Calculated properties

## tungsten(VI) oxide (WO$_{3}$) (space group Pm$\bar{3}$m, cubic), strained +6.75% in shear between [001] and [110]
CHGNet 0.3.0 (machine-learned potential) results
remark: without LO-TO splitting
top optical phonon: 543 cm⁻¹

## Ta$_{2}$NbIr (space group Fm$\bar{3}$m, cubic)
PBEsol results
remark: without LO-TO splitting
top optical phonon: 236 cm⁻¹

## ordered YScSe$_{1.5}$S$_{0.5}$ (space group Pm, monoclinic)
HSE06 results
remark: without LO-TO splitting
top optical phonon: 330 cm⁻¹

## KRb2InCl6 (space group R-3), on the lattice of Cs2KInCl6
r2SCAN results
remark: without LO-TO splitting
top optical phonon: 273 cm⁻¹

## CuGe$_{2}$As$_{3}$ (space group Cc, monoclinic), lattice fixed to that of CuSn$_{2}$As$_{3}$
PBEsol results
remark: without LO-TO splitting
top optical phonon: 221 cm⁻¹

## Zn5S2SeTe2 (space group R3m), +0.5% uniaxial strain along [1-100]
PBEsol results
remark: without LO-TO splitting
top optical phonon: 323 cm⁻¹

## Bi$_{3}$AsSe$_{6}$ (space group R3m, rhombohedral), biaxially strained by -1% in the (0001) plane
SevenNet-0+D3(BJ) (machine-learned potential) results
remark: without LO-TO splitting
top optical phonon: 189 cm⁻¹

## ordered Mg$_{0.4}$Cd$_{0.6}$Te (space group I$\bar{4}$m2, tetragonal)
r²SCAN+D4 results
remark: without LO-TO splitting
top optical phonon: 282 cm⁻¹

## idealized high-cristobalite gallium phosphate
r²SCAN+D3(BJ) results
remark: without LO-TO splitting
top optical phonon: 1196 cm⁻¹

## Ge$_{4}$SF$_{6}$ (space group R3, rhombohedral), under an applied pressure of 6 GPa
r²SCAN+D3(BJ) results
remark: without LO-TO splitting
top optical phonon: 485 cm⁻¹

## WCrN (space group P4/nmm, tetragonal)
r2SCAN results
remark: without LO-TO splitting
top optical phonon: 578 cm⁻¹

## alpha-As2Te3 (space group C2/m), -1% biaxial strain in the (001) plane
PET-MAD-S 1.6+D3(BJ) (machine-learned potential) results
remark: without LO-TO splitting
top optical phonon: 201 cm⁻¹
expt.: unstrained As2Te3 (alpha, monoclinic, C2/m): highest zone-centre phonon 200 cm⁻¹ (powder, 300 K, Raman spectroscopy)